Calculated properties

SrAlGeH (P3m1), Hg substituting for Al, 1 in 18 by r²SCAN+D3(BJ) → calculated maximum bandgap in the neighbourhood of the Fermi energy 0.956 eV, calculated E_LUMO − E_HOMO 0.000 eV
Ga4Al3N7 (Cm, #8), neutral missing gallium atom (V_Ga) (site 4 of 4), 28-atom simulation cell by DFT-r2SCAN → calculated maximum bandgap in the neighbourhood of the Fermi energy 1.413 eV, calculated E_LUMO − E_HOMO 0.256 eV
ScNbO4 (Pnc2), Ge substituting for Nb, 1 in 8 by B3LYP → calculated maximum bandgap in the neighbourhood of the Fermi energy 4.147 eV, calculated E_LUMO − E_HOMO 0.705 eV, total magnetization of the cell 1 μ_B, highest spin magnetic moment among all atomic sites 0.321 μ_B [expt.: undoped ScNbO4 (monoclinic wolframite-type, P2/c): band gap 4.8 eV (powder, UV-vis diffuse reflectance)]
BaAu2O2 (I41/amd, #141) by DFT-HSE06 → calculated maximum bandgap in the neighbourhood of the Fermi energy 2.616 eV, calculated E_LUMO − E_HOMO 2.616 eV
cubic zinc peroxide, iron replacing zinc (Fe_Zn), dopant: Fe, 6.25% by DFT-r2SCAN → calculated maximum bandgap in the neighbourhood of the Fermi energy 1.307 eV, calculated E_LUMO − E_HOMO 0.000 eV [expt.: ZnO2 (Pa-3): band gap 4.5 eV (nanostructure, optical measurement)]
ilmenite-type zinc metasilicate, tin replacing silicon (Sn_Si), dopant: Sn, 25% by DFT-HSE06 → calculated maximum bandgap in the neighbourhood of the Fermi energy 4.975 eV, calculated E_LUMO − E_HOMO 4.975 eV
Y2Sc3AlN6 (C2, #5), neutral missing aluminum atom (V_Al), 48-atom simulation cell by HISS (remark: doubtful: the moment doesn't fit the electron count, so bands are partly filled on this k-mesh) → calculated maximum bandgap in the neighbourhood of the Fermi energy 0.874 eV, calculated E_LUMO − E_HOMO 0.000 eV, total magnetization of the cell 2 μ_B, highest spin magnetic moment among all atomic sites 0.703 μ_B
lutetium pyrosilicate (P41212, #92), neutral missing oxygen atom (V_O) (site 4 of 4), 44-atom simulation cell by TASK → calculated maximum bandgap in the neighbourhood of the Fermi energy 4.457 eV, calculated E_LUMO − E_HOMO 4.457 eV [expt.: undoped Lu2Si2O7 (C2/m): optical gap 7.15 eV (10 K, exciton peak in synchrotron VUV luminescence excitation)]
Ba2SiSe4 (P21/m, #11), tin replacing silicon (Sn_Si), on 1 of 4 sublattice sites by WC → calculated maximum bandgap in the neighbourhood of the Fermi energy 1.985 eV, calculated E_LUMO − E_HOMO 1.985 eV
TlOCl, sheet by DFT-HSE06 → calculated maximum bandgap in the neighbourhood of the Fermi energy 2.234 eV, calculated E_LUMO − E_HOMO 2.234 eV
BaNiSe2O8 (R-3, #148), bromine replacing oxygen (Br_O) (3-fold site), on 1 of 32 sublattice sites by DFT-r2SCAN → calculated maximum bandgap in the neighbourhood of the Fermi energy 1.171 eV, calculated E_LUMO − E_HOMO 0.967 eV
Ba2TiSe4 (P21/m, #11), neutral oxygen interstitial (O_i), 28-atom simulation cell by DFT-PBEsol → calculated maximum bandgap in the neighbourhood of the Fermi energy 1.599 eV, calculated E_LUMO − E_HOMO 1.599 eV
Na3LiI4 (Cmmm, #65), zinc replacing sodium (Zn_Na) (site 2 of 2), on 1 of 12 sublattice sites by r²SCANh → calculated maximum bandgap in the neighbourhood of the Fermi energy 2.199 eV, calculated E_LUMO − E_HOMO 1.063 eV, total magnetization of the cell 1 μ_B, highest spin magnetic moment among all atomic sites 0.535 μ_B
Y2Sc3In2N7 (R3m, #160), arsenic replacing nitrogen (As_N) (site 3 of 7), on 1 of 21 sublattice sites by DFT-HSE06 → calculated maximum bandgap in the neighbourhood of the Fermi energy 1.127 eV, calculated E_LUMO − E_HOMO 1.127 eV
MoW11S6Te18 (P31m, #157) by DFT-HSE06 → calculated maximum bandgap in the neighbourhood of the Fermi energy 0.466 eV, calculated E_LUMO − E_HOMO 0.466 eV
LiCaUF8 (I-4, #82), neutral helium interstitial (He_i), 33-atom simulation cell by r²SCANh (remark: doubtful) → calculated maximum bandgap in the neighbourhood of the Fermi energy 2.457 eV
Bi3O4Br (P4/mmm), Pb substituting for Bi (8-fold site), 1 in 12 by DFT-HSE06 (remark: doubtful) → calculated maximum bandgap in the neighbourhood of the Fermi energy 1.116 eV
spinel CdIn2Se4 (Fd-3m), neutral Cd-on-In antisite, 28-atom cell by DFT-r2SCAN → calculated maximum bandgap in the neighbourhood of the Fermi energy 0.682 eV, calculated E_LUMO − E_HOMO 0.000 eV [expt.: undoped CdIn2Se4 (α, P-42m): band gap 1.55 eV (indirect, photoconductivity)]
cubic magnesium hexafluorozirconate, hafnium replacing zirconium (Hf_Zr), on 1 of 4 sublattice sites by DFT-HSE06 → calculated maximum bandgap in the neighbourhood of the Fermi energy 9.234 eV, calculated E_LUMO − E_HOMO 9.234 eV
W2VReS8 (Pmm2) by HSE12 → calculated maximum bandgap in the neighbourhood of the Fermi energy 1.124 eV, calculated E_LUMO − E_HOMO 1.124 eV
CaMg2PBi (P3m1, #156), neutral magnesium on the calcium site (Mg_Ca), 45-atom simulation cell by DFT-HSE06 → calculated maximum bandgap in the neighbourhood of the Fermi energy 0.921 eV, calculated E_LUMO − E_HOMO 0.921 eV
6H-BTO, hydrogen replacing oxygen (H_O) (site 1 of 2), on 1 of 18 sublattice sites by N12-SX → calculated maximum bandgap in the neighbourhood of the Fermi energy 3.164 eV, calculated E_LUMO − E_HOMO 0.000 eV, total magnetization of the cell 0.979 μ_B, highest spin magnetic moment among all atomic sites 0.253 μ_B [expt.: undoped BaTiO3 (P4mm): band gap 3.25 eV]
copper(II) sulfate, 2D sheet by HISS (remark: doubtful) → calculated maximum bandgap in the neighbourhood of the Fermi energy 4.552 eV
Sn3Si4Ge7 (R3, #146) by DFT-HSE06 → calculated maximum bandgap in the neighbourhood of the Fermi energy 0.993 eV, calculated E_LUMO − E_HOMO 0.993 eV